Calculated properties

- MAX-phase Ti2GaC: WC density of states within about 0.4 eV of the Fermi level 0.390 states/eV per atom
- LaAl2Si2 in No. 164, neutral La vacancy, 45-atom cell: HSE12+SOC density of states within about 0.4 eV of the Fermi level 0.236 states/eV per atom
- TaRhCu2Ni2 in Imm2: r²SCAN density 11.95 g/cm³, mean distance to the nearest neighbour 2.464 Å, lattice constant a 4.680 Å, lattice constant b 4.726 Å, lattice constant c 6.638 Å, mean distance from Ni to its 6 nearest neighbours 2.354 Å
- Zn2InAl2 in No. 139, (100) facet, 4.0 Å film: r²SCAN (remark: doubtful) density of states within about 0.2 eV of the Fermi level 0.557 states/eV per atom
- Ti5RhCo4 in No. 123: SevenNet-l3i5 (machine-learned potential) lowest optical phonon at the zone centre (negative if imaginary) 30.39 cm⁻¹
- Y4Ru3Ni, (100) film, about 7 Å thick ({110} on the underlying cubic axes), with Pd for the outermost Ni: PBEsol mean distance to the nearest neighbour 2.823 Å, height between the outermost atoms 4.908 Å, distance from a replaced site to the nearest atom of the rest of the film 2.840 Å
- Cs3CuF6 in No. 2: AK13 largest spin moment on one atom 1.109 μB
- Y2Pt2Sn in No. 127, (100) facet, 7.6 Å film: LDA work function 3.70 eV
- Sc2Al3Ge2 in No. 12, (100) facet, 14.4 Å film: HISS work function 4.03 eV
- 4H(a)-TaSe2, sheet, 3 layers: HSE06+D3(BJ) density of states within about 0.2 eV of the Fermi level 0.651 states/eV per atom
- TiNi2Si2 in P4/nmm: r²SCAN lattice constant a 3.579 Å, lattice constant c 9.942 Å, density 5.775 g/cm³, mean distance to the nearest neighbour 2.320 Å, shortest distance between two atoms 2.185 Å
- Y3Ga2SnGe in No. 8: PET-OMat-S (machine-learned potential) transverse speed of sound in a polycrystal 2.594 km/s, elastic Debye temperature 298.9 K
- ScVO4 in No. 15, Sc-site Hf, 1 in 4: HSE06 theoretical widest gap near the Fermi level 2.139 eV, theoretical gap between filled and empty levels 0.663 eV, net spin moment of the cell 1 μB, largest spin moment on one atom 0.680 μB; vs experimental value: undoped ScVO4 (I41/amd): optical gap 3.49 eV (77 K, lowest band of the luminescence excitation spectrum)
- Mg3Au4Zn in No. 123, (110) facet, 6.9 Å film: PBEsol surface energy 0.93 J/m2
- zinc-blende AlP in No. 216, Al-site W, 1 in 27: optB88-vdW (remark: doubtful: the moment doesn't fit the electron count, so bands are partly filled on this k-mesh) net spin moment of the cell 1.749 μB, largest spin moment on one atom 0.931 μB
- Zr2CrZn in No. 123: HSE06 density of states within about 0.4 eV of the Fermi level 0.771 states/eV per atom